First-principles data

Within GW (G0W0@PBE), Al3 As1 Ga3 P5 (space group P1) (at p = 2 GPa) is found to have a computed band gap Eg of 2.0 eV.

Ba1 S3 Ti1 (space group Amm2) was studied in PBE (remark: doubtful: the gap is so narrow that the bands may be crossed or inverted), where its computed band gap Eg equals 0.1 eV. In the lab, Ba1 S3 Ti1 (hexagonal room-temperature phase, P63cm) shows a band gap of 0.3 eV (300 K, scanning tunnelling spectroscopy).

Within HSE06, ordered Hf₀.₅Ti₀.₅O₂ (space group I4̄m2) (+3% axial strain along [001] at fixed cross-section) is found to have a computed band gap Eg of 3.8 eV. As measured, Hf0.5Ti0.5O2 (orthorhombic, Pbcn) has an optical gap of 3.42 eV (film, annealed, indirect allowed transition, XPS Hf:Ti 0.38:0.62, optical absorption).

Within SCAN, Ge1 Mg1 O3 (space group R32) (+2.4% biaxial strain parallel to (0001), zero out-of-plane strain) is found to have a computed band gap Eg of 3.1 eV. Experimentally, unstrained Ge1 Mg1 O3 (Pbca) has an optical gap of 5.68 eV (polycrystal, 295 K, diffuse reflectance).

Mo2 Rh1 (space group Fm3̄m) (at p = 3 GPa) was studied in PBEsol, where its computed band gap Eg equals 0.0 eV.

Within HSE03, As2 O3 (space group Pccn) is found to have a computed band gap Eg of 3.8 eV. Experiment gives As2 O3 (phase not stated) a band gap of 4.0 eV.

Al4 As4 In3 P3 (space group R3m) (+1.6% axial strain along [0001] at fixed cross-section) was studied in r²SCAN, where its computed band gap Eg equals 1.2 eV.

ordered Mg₀.₅Zn₀.₅O (space group P3m1) (under biaxial strain of -2.25% in the (0001) plane) was studied in GW (G0W0@PBEsol), where its computed band gap Eg equals 3.6 eV. In experiments on Mg0.5Zn0.5O (alloy), the band gap is 4.5 eV (film).

Hg1 Mn1 S2 (space group R3m) was studied in LDA (remark: not the ground state), where its computed band gap Eg equals 0.0 eV.

A two-dimensional crystal of Mo1 S1 Se1 (isotropic in-plane strain of -2%) was studied in PBE0@PBE, where its computed band gap Eg equals 2.9 eV.

Ge6 Si5 Sn1 (space group P4̄m2) (+2.25% [110]/[001] shear strain) was studied in HSE06@PBE, where its computed band gap Eg equals 0.8 eV.

Al1 In1 N4 Sc2 (space group Pmm2) was studied in PBEsol, where its computed band gap Eg equals 1.2 eV.

Within MS2, ordered GaTe₀.₇₅S₀.₂₅ (space group P3m1) (under biaxial strain of -2% in the (0001) plane) is found to have a computed band gap Eg of 0.7 eV.

Within HSE06@PBE, Cd1 O6 Zn5 (space group P3m1) (under biaxial strain of +1% in the (0001) plane) is found to have a computed band gap Eg of 1.7 eV.

Cl1 Mn2 P1 (space group P3m1) (opposite spins on successive (0001) layers) was studied in RPBE+U, where its computed band gap Eg equals 0.0 eV.

Within r²SCAN, a two-dimensional crystal of O1 Pb1 is found to have a computed band gap Eg of 3.2 eV.